Cu<sub>2</sub>H<sub>3</sub>KO<sub>10</sub>S<sub>2</sub> (C2/m, no. 12), Li<sub>Cu</sub> defect, substitution level 1/4 / r²SCAN / M<sub>tot</sub> per cell: 4 Bohr magnetons / maximum spin magnetic moment on a single atom: 0.976 Bohr magnetons
intermetallic Hf<sub>2</sub>Mo<sub>3</sub>Cr (R-3m, no. 166), v<sub>Mo</sub><sup>0</sup> defect, 24 atoms per supercell, pure elements as reference / GGA-PBEsol / energy of formation: 3.53 eV
MnCoSb (manganese cobalt antimonide) (Fm-3m, no. 225) / MVS / electronic density of states near the Fermi level (within about 0.4 eV): 0.452 states/eV per atom / spin polarisation near the Fermi level: 16.22 % / maximum spin magnetic moment on a single atom: 3.786 Bohr magnetons
Hf<sub>2</sub>ZnC (hafnium zinc carbide) (Cmcm, no. 63) / HSE (remark: doubtful: it includes the strain energy of another functional's geometry) / E<sub>form</sub>: -0.68 eV per atom
V<sub>4</sub>C<sub>3</sub> (vanadium carbide) (Cmmm, no. 65), Va<sub>C</sub><sup>0</sup> defect (site 1 of 2), 28-atom simulation cell, V-rich chemical potentials / WC (remark: doubtful: it includes the strain energy of another functional's geometry) / energy of formation: 0.95 eV
intermetallic CaYIr, (110)-oriented slab, with a thickness of about 7 Å / r²SCAN / conduction band minimum below the vacuum level: 3.07 eV
Ni4Al (C2/m), Si substituting for Al, 1 in 6 / r2SCAN+rVV10 / ΔE<sub>sub</sub>: -0.13 eV
Sc<sub>3</sub>S<sub>2</sub> (scandium sulfide) (R-3c, no. 167) / mBEEF / calculated band gap E<sub>g</sub>: 0.00 eV
CaZnGe (calcium zinc germanide) (P6<sub>3</sub>/mmc, no. 194), Zn<sub>Ge</sub><sup>0</sup> defect, 24 atoms per supercell, pure elements as reference / HSE (remark: doubtful: it includes the strain energy of another functional's geometry) / energy of formation: 1.56 eV
(100) Pd<sub>2</sub>SSe<sub>2</sub>Te surface (P2<sub>1</sub>, no. 4), t<sub>film</sub> = 12.2 Å / GGA-PBEsol / electronic density of states near the Fermi level (within about 0.2 eV): 0.378 states/eV per atom
(11-20) intermetallic Ru<sub>4</sub>RhNi surface (P3m1, no. 156), t<sub>film</sub> = 4.0 Å / GGA-PBEsol / electronic density of states near the Fermi level (within about 0.2 eV): 1.860 states/eV per atom
(110) intermetallic TiPd surface (P4/mmm, no. 123), t<sub>film</sub> = 9.9 Å / GGA-PBEsol / calculated band gap E<sub>g</sub>: 0.00 eV
SnZrS<sub>3</sub> (tin zirconium sulfide) (Pnma, no. 62), (010) surface, t<sub>film</sub> = 5.5 Å / LDA / ionisation energy: 5.90 eV
VZnPt7 (Imm2) / r²SCAN / mass density: 18.45 g/cm^3 / mean nearest-neighbour (NN) spacing: 2.675 angstrom / a: 3.832 angstrom / cell length b: 8.400 angstrom / c: 8.285 angstrom / mean separation ⟨d⟩ between zinc and its 12 closest neighbors: 2.765 angstrom
InCrO<sub>3</sub> (indium chromium oxide) (R-3, no. 148) / DD-r2SCANH / calculated largest energy gap near the Fermi level: 3.807 eV / calculated E<sub>LUMO</sub> − E<sub>HOMO</sub>: 3.807 eV / maximum spin magnetic moment on a single atom: 2.901 Bohr magnetons [lab value: InCrO3 (Pnma): ordered moment 2.5 μB (for Cr, 1.5 K, neutron powder diffraction)]
ZnBr2 (I-42d), (110) surface, 6.1 Å film / HSE12 / conduction band minimum below the vacuum level: 3.07 eV